* A-site-ordered quadruple perovskite PbHg₃Ti₄O₁₂ (Im3̄): r2SCAN+rVV10 with the gap of HSE06, with independent particles imaginary refractive index k of the film at 633 nm 0.00, film n at 633 nm 2.77
* titanium molybdenum carbide TiMo₂C₂ (Cmcm): r2SCAN lowest zone-centre optical mode frequency 134 1/cm, maximum phonon frequency ω_max at the Gamma point (no NAC) 667 1/cm
* lutetium bismuth molybdenum oxide Lu₇BiMo₄O₂₄ (P2), temperature: 300: HSE06 BTE-predicted c-direction phonon thermal conductivity κ_ph at 300 K in HSE06 1.41 W m-1 K-1
* LiCrTe2 (P-6m2): r2SCAN average volume per atom 24.2 Å^3/atom
* SrBe₂Si₂O₇ (Pmn2₁): HSE06 calculated band-gap energy 7.36 eV
* titanium indium nitride Ti₂InN (R3̄m), (101̄7) facet: r2SCAN work function Φ 3.63 eV
* Ti-Pd-Hg compound TiPd₅Hg₂ (P4/mmm): r2SCAN magnetization M 0.00 μ_B/atom
* Re-Ru-Os compound Re₈RuOs (C2): time-dependent r2SCAN TDDFT principal electron energy-loss peak position 29.0 eV
* In-Sn compound InSn (P4/mmm), (110) facet: r2SCAN+rVV10 work function Φ 4.04 eV
* Mo₄P₃Te₂ (R3̄m): r2SCAN+D4 mass per unit volume 7.54 g/cc, E_compound − E_competing phases 148 meV/atom, DOS(E_F) 0.39 per eV per atom
* zinc iron sulfide ZnFeS₂ (P4̄m2): r2SCAN largest atomic magnetic moment 3.21 μB, magnetic polarization J 0.00 T, energy gain of the FM state over the most stable alternative spin configuration -176 meV per magnetic atom
* tungsten technetium germanide W₂Tc₅Ge₂ (I4mm): r2SCAN shear modulus μ 117 GPa, elastic modulus 307 GPa
* Be₂GaO₂(BO₃) (Imma): r2SCAN formation energy from the elements -2.54 eV per atom
* hafnium iridium boride HfIr₂B₂ (Cc): r2SCAN with the gap of HSE06, with independent particles imaginary refractive index k of the film at 193 nm 2.29, film n at 193 nm 2.20, layer thickness d (OD = 3, λ = 193 nm) 45 nm
* Li₂Ge₂Te₃ (Cm): r2SCANh calculated minimum direct band gap 1.72 eV, mass per unit volume 4.92 g/cc
* AgFeGe₂O₆ (C2/c), temperature: 300: HSE06 proportion of heat-carrying phonon scattering due to 4-phonon interactions at 300 K (Peierls-Boltzmann equation, HSE06 hybrid functional) 18.2 %, cutoff MFP giving half of the total lattice thermal conductivity at 300 K by the BTE with the HSE06 hybrid functional 6.8 nm
* lithium thallium fluoride Li₃TlF₆ (R3): r2SCAN+rVV10 mass per unit volume 5.30 g/cc, E_compound − E_competing phases 43 meV/atom, cohesive energy per atom 3.95 eV per atom
* B-Nb2O5 (C2/c): r2SCAN shear modulus μ 64 GPa, elastic modulus 162 GPa [observed: Nb2O5 (P2/m): shear modulus = 58.5 GPa (polycrystal, 295 K, sonic resonance); Nb2O5 (phase not stated): Young's modulus = 180 GPa (298 K)]
* Na₄Li₂GeSbS₂ (P4₂/mcm): r2SCAN lowest plasma energy ħω_p over all polarisations 0.07 eV, middle principal plasma frequency normalised by the highest 1, flat-surface absorptance averaged over the solar spectrum 52 %, visible light transmittance of a film 10 nm thick 71 %, negative of the ratio of the real to the imaginary part of the permittivity at 633 nm 0.47, reflectance R at λ = 633 nm 49 %
* K-Sr-Sn-Bi compound K₄Sr₁₂Sn₇Bi₁₂ (P4̄3n): r2SCAN+rVV10 shear modulus μ 10 GPa, elastic modulus 26 GPa
* Li-Zn-Ga compound Li₄ZnGa₂ (R3̄m): r2SCAN, quasi-harmonic to first order r2SCAN-calculated average linear thermal expansivity at T = 300 K 29.8 ppm/°C, Grüneisen γ (300 K, r²SCAN) 1.43, thermal pressure coefficient αK_T at 300 K calculated with r²SCAN 3.55 MPa/K
* potassium titanium oxide KTiO₂ (R3̄m): r2SCAN formation energy from the elements -2.59 eV per atom
* In4BiTe2 (I41/amd), (101) surface: r2SCAN+rVV10 work function Φ 4.20 eV
* Cd₂TeS (P4̄m2): HSE06 N_v*K* for holes (HSE06) 0.9, HSE06 hole effective mass along the lightest direction 0.31 m_e, maximum effective mass of holes over all directions with the HSE06 hybrid functional 0.95 m_e, minimum vertical separation between the two highest valence bands near the VBM (HSE06) 0.22 eV, assured hole complexity factor calculated with the HSE06 hybrid functional 0.9, assured hole density-of-states effective mass (HSE06) 0.39 m_e